According to BLYP, tetragonal ordered Cd0.5Hg0.5Te (P-4m2) has a calculated gap between filled and empty levels of 0.000 eV.
At the PBE+D3(BJ) level, a thin (11-20)-oriented layer of CdSiAs2 (cadmium silicon arsenide) (about 8 Å thick (on the ordered crystal's own axes), with P for the outermost As) shows a calculated band gap of 0.40 eV.
According to DFT-LDA, trigonal ordered In0.5Ga0.25Al0.25Sb(11-20) surface (P3m1) (11.2 Å film) has an electron affinity of 3.93 eV.
At the vdW-DF-cx level, a two-dimensional (2D) nanosheet of monoclinic BiSbSe2Te (C2/m) (2 layers) shows a mean electron effective mass of 0.10 electron masses.
According to DFT (PBE), the neutral N interstitial in monoclinic AuSn4 (C2/c) (30-atom cell) has a density of states within about 0.4 eV of the Fermi level of 0.398 states/eV per atom.
At the DFT (PBE) level, Ti substituting for Hf (next to 4 N and 2 O) in monoclinic Hf5N5O2 (C2/m) (1 in 15) shows a lattice constant a of 10.38 Å, a lattice constant b of 3.068 Å, a lattice constant c of 9.122 Å, a mean distance from the doped site to its 6 nearest neighbours of 2.126 Å and a change in volume per atom of -1.109 %.
At the r2SCAN meta-GGA level, rhombohedral HfNbCN(11-20) surface (R3m) (6.3 Å film) shows a density of states within about 0.2 eV of the Fermi level of 0.397 states/eV per atom.
According to PBE+D3(BJ), rhombohedral MoSeTe (R3m) has a lattice constant a of 3.395 Å, a lattice constant c of 19.72 Å, a density of 7.654 g/cm³, a mean distance to the nearest neighbour of 2.597 Å and a mean spacing of the layers of 6.574 Å.
At the DFT (PBEsol) level, the (010) surface of monoclinic ZrO2 (P21/c) (10.4 Å film) shows a surface energy of 2.46 J/m². In the lab, ZrO2 (monoclinic, P21/c) shows a mean surface energy of 3.4 J/m² (surface enthalpy, anhydrous surface, averaged over facets, calorimetry on nanoparticles).
At the DFT (PBEsol) level, monoclinic ordered MnSi0.5Ge0.5(100) surface (P21) (4.6 Å film) shows a net magnetic moment of 1.13 μB per atom.
At the DFT (PBEsol) level, the (100) surface of tetragonal BaFe2As2 (I4/mmm) (5.9 Å film) (remark: doubtful) shows a surface energy of 1.47 J/m².
At the PBE+D3(BJ) level, a two-dimensional (2D) nanosheet of hexagonal gallium(II) sulfide (2 layers) shows an ionization potential of 5.94 eV. When GaS (P63/mmc) is measured, the ionisation energy is 6.5 eV.
At the DFT-LDA level, tetrataenite (FeNi) shows a net magnetic moment of 1.51 μB per atom. Measurements on Fe0.5Ni0.5 (alloy, Fm-3m) find a saturation moment per atom of 1.65 μB (magnetisation).
At the PET-MAD-S 1.6+D3(BJ) (machine-learned potential) level, zincblende silicon carbide(110) surface (13.9 Å film, hydrogen-capped) shows a surface energy relative to the bulk and H2 molecules of 0.271 J/m².
According to r2SCAN meta-GGA, Si substituting for As (site 1 of 4) in monoclinic ordered GaP0.2As0.8 (Cm) (1 in 20) has a calculated widest gap near the Fermi level of 1.226 eV and a calculated gap between filled and empty levels of 0.000 eV. Experiment gives GaP0.2As0.8 (alloy, F-43m) a band gap of 1.67 eV (polycrystal, 1e+17 carriers per cm³, 300 K, direct, electroreflectance).
At the PET-OMat-S (machine-learned potential) level, the (100) surface of Fe2GaAs (P21) (13.6 Å film) shows a surface energy of 1.22 J/m².